Computed values

| compound | symmetry | system | method | result | experiment |
|---|---|---|---|---|---|
| GaAlN2 | R-3m | at the lattice parameters of ScAlN2 | GGA-PBEsol | mean distance to the closest neighbouring atom 2.122 Å; mean bond length between the Ga site and its 6 nearest neighbours 2.165 Å | - |
| B20 PtAl | P213 | at 4 GPa | r²SCAN | lattice parameter a 4.847 Å; crystallographic density Dx 12.95 g cm⁻³; mean distance to the closest neighbouring atom 2.589 Å; minimum first-shell distance around Pt 2.589 Å; maximum first-shell Pt–neighbour separation r_max 2.608 Å; relative volume variation -1.846 % | PtAl (FeSi type, P213) at ambient pressure: a = 4.866 Å; PtAl (P213) at ambient pressure: density = 12.8 g/cm³ (X-ray) |
| Pt3Fe | P4/mmm | +3.6% biaxial strain in (001), no Poisson relaxation | PW91 | electronic density of states near the Fermi level (within about 0.4 eV) 0.993 states/eV per atom; highest spin moment of any atom 3.426 Bohr magnetons | unstrained Pt3Fe (Cu3Au type, Pm-3m): ordered moment = 3.3 μB (for Fe, atomically ordered, neutron diffraction) |
| MoCd3 | Pm-3m | - | GGA-PBEsol | average volume per atom 18 A^3/atom | - |
| Ta3VO10 | Pm | +2% biaxial strain in the (001) plane | PBE0 | calculated smallest direct gap 3.707 eV | - |
| HfZr3W2N6 | P-3m1 | - | GGA-PBE | average volume per atom 12 A^3/atom | - |
| NbMnC | Pnc2 | uniaxially strained by +3.6% along [001] | GGA-PBE | net magnetic moment μ 0.5 μ_B/atom | - |
| Ga2TeSe | R3m | (0001) plane strained biaxially by -2.25% | r²SCAN+D3(BJ) | calculated smallest direct gap 1.390 eV | GaTe0.5Se0.5 (alloy, monoclinic, C2/m): band gap = 1.8 eV (nanostructure, photoluminescence) |
| ZnTiBr6 | R-3 | at the lattice parameters of ZnTiCl6 | GGA-PBEsol | mean distance to the closest neighbouring atom 2.441 Å; mean bond length between the Br site and its 2 nearest neighbours 2.464 Å | - |
| BaSrZr2O6 | Amm2 | uniaxially strained by +1.2% along [001] | r²SCAN | calculated energy gap 3.8 eV | - |
| HgF | I4/mmm | - | HSE06@PBE | calculated smallest direct gap 3.414 eV | - |
| antifluorite K2Te | - | - | DFT-LDA | lattice parameter a 7.940 Å; crystallographic density Dx 2.731 g cm⁻³; mean distance to the closest neighbouring atom 3.438 Å | a = 8.15 Å (fluorite, X-ray diffraction), density = 2.52 g/cm³ (fluorite, pycnometric) |